C$_{14}$H$_8$Se$_2$ (P2$_1$/c), at 6 GPa | PET-OMAD-S+D3(BJ) (machine-learned potential) | volume: 8.7 Å³ per atom [experiment: C14H8Se2 (P21/c) at ambient pressure: volume = 12.07 Å³/atom (298 K, diffraction)]
Sc9In3N2 (P-3m1) | HISS | calculated band gap: 0.00 eV
C$_2$N$_2$O$_6$S$_2$ (C2/c), at 4.5 GPa | r2SCAN+D3(BJ) | volume: 10.8 Å³ per atom
Sn$_4$PdRhBa$_2$ (Amm2) | DFT (r2SCAN) | volume: 27.3 Å³ per atom
IrLiCs$_2$O$_6$ (Fm-3m) | DFT (LDA) (remark: doubtful: it includes the strain energy of another functional's geometry) | formation energy per atom: -1.34 eV/atom
GaMnPdBa (R3m) | WC | net magnetic moment μ: 0.89 μ_B/atom
InCu$_3$CaS$_4$ (Ama2) | hybrid DFT (HSE06) | E$_{onset}$ (α = 10 μm⁻¹): 2.850 eV | reflectivity at 589 nm: 23.76 % | optical constant n at 589 nm: 2.901 | imaginary refractive index (589 nm): 0.021 | optical constant n at 193 nm: 2.406 | imaginary refractive index (193 nm): 1.470
SnHfFeLiO$_6$ (R3), on the lattice of LiFeHfTiO6 | r2SCAN+rVV10 | largest local spin magnetic moment μ$_{spin}$: 4.041 μ_B
Al$_2$GaPAs$_2$ (Imm2), -3% biaxial strain in the (100) plane | PET-OMat-S+D3(BJ) (machine-learned potential) | volume: 21.0 Å³ per atom
Mo$_3$Ti (Immm) | MACE-MPA-0 (machine-learned potential) | volume: 15.8 Å³ per atom
MnCuO$_2$ (P-1), +2% biaxial strain in the (001) plane, other dimensions held | DFT (LDA) | largest local spin magnetic moment μ$_{spin}$: 3.809 μ_B [experiment: unstrained MnCuO2 (triclinic, magnetically ordered, P-1): ordered moment = 3.05 μB (powder, for Mn, earlier neutron diffraction)]
Pd$_{12}$Mn$_3$Mo (P4/mmm), at 3 GPa | DFT (PBEsol) | electronic DOS in a window of about ±0.4 eV centered on the Fermi energy: 0.866 states/eV per atom | near-E$_F$ spin polarization: 21.07 % | largest local spin magnetic moment μ$_{spin}$: 3.759 μ_B
Pd$_4$LiSr$_2$Sb$_3$ (P-4m2) | PET-OMat-S (machine-learned potential) (remark: without LO-TO splitting) | top zone-centre optical mode: 288 1/cm
RhHf (Pmma), on the lattice of NbRh | DFT (r2SCAN) | electronic DOS in a window of about ±0.4 eV centered on the Fermi energy: 0.633 states/eV per atom
Mo$_2$C (P-31m) | hybrid DFT (HSE06) | calculated band gap: 0.00 eV [experiment: MoC0.5 (alloy, β, hexagonal, P63/mmc): band gap = 0 eV (a metal, no gap)]
Ba2ZnWO6 (Fm-3m), on the lattice of Sr2ZnWO6 | r2SCAN+rVV10 (remark: doubtful) | reciprocal of the direction-averaged inverse hole effective mass: 0.746 mₑ
monoclinic K2Hg2STeSe (Cm) | MACE-MPA-0 (machine-learned potential) | wavenumber of the lowest-lying optical phonon at the Brillouin zone centre (negative if imaginary): 10.65 1/cm
Sc3Fe2RuSi3 (Amm2), -1.2% biaxial strain in the (001) plane | DFT (PBEsol) | electronic DOS in a window of about ±0.2 eV centered on the Fermi energy: 0.431 states/eV per atom | near-E$_F$ spin polarization: 10.46 % | largest local spin magnetic moment μ$_{spin}$: 0.378 μ_B | strain energy per atom: 3.846 meV atom⁻¹ | average in-plane normal stress (+ tensile, − compressive): -3.416 GPa
Nb$_3$TiO$_8$ (P-3m1) | rev-vdW-DF2 | formation energy per atom: -2.63 eV/atom
IrCs$_2$F$_6$ (P-3m1) | DFT (PBEsol) | polycrystalline shear wave velocity: 1.276 km s⁻¹ | elastic Debye temperature θ$_D$: 160.7 K
C6H2Br2N2O (P212121) | DFT (LDA) (remark: doubtful) | reciprocal of the direction-averaged inverse hole effective mass: 6.843 mₑ
BaGa2PbO6 (R-3) | hybrid DFT (HSE06) (remark: doubtful) | reciprocal of the direction-averaged inverse hole effective mass: 1.847 mₑ
AlLiS$_2$ (R-3m) | RPA@r2SCAN | formation energy per atom: -1.37 eV/atom
Co3AlCu2 (Amm2) | DFT (PBEsol) | net magnetic moment μ: 0.66 μ_B/atom
SiC (P3m1) | optB88-vdW | reciprocal of the direction-averaged inverse hole effective mass: 0.579 mₑ [experiment: SiC (phase not stated): hole mass = 1 m_e (mean value)]
Pt$_2$SnS$_3$Se$_3$ (P3m1), -1.6% biaxial strain in the (0001) plane | evGW0@r2SCAN | calculated band gap: 1.40 eV
Pt$_5$Co (P4/mmm) | EAM (force field) | volume: 14.3 Å³ per atom
Cr$_2$TiHf$_3$Si$_4$ (Amm2) | r2SCAN+SOC | electronic DOS in a window of about ±0.2 eV centered on the Fermi energy: 0.447 states/eV per atom
Tl2RuCl2Br4 (C2/m), -2.25% biaxial strain in the (010) plane | SOGGA | electronic DOS in a window of about ±0.2 eV centered on the Fermi energy: 0.534 states/eV per atom | near-E$_F$ spin polarization: -78.16 % | largest local spin magnetic moment μ$_{spin}$: 1.242 μ_B | strain energy per atom: 2.774 meV atom⁻¹ | average in-plane normal stress (+ tensile, − compressive): -0.680 GPa
Ga$_2$InTeSe$_2$, sheet, +3% uniaxial strain in its plane, at right angles to a shortest lattice vector | WC (remark: doubtful) | electron affinity: 4.14 eV
Ni$_3$Co$_3$Ru (R3m), +0.75% biaxial strain in the (0001) plane | DFT (r2SCAN) | volume: 11.4 Å³ per atom
Nb2Br7Cl (Cm) | PBEsol+DMFT | largest long-lived d-shell local moment in the paramagnetic state: 0.000 μ_B | largest instantaneous d-electron local moment: 1.572 μ_B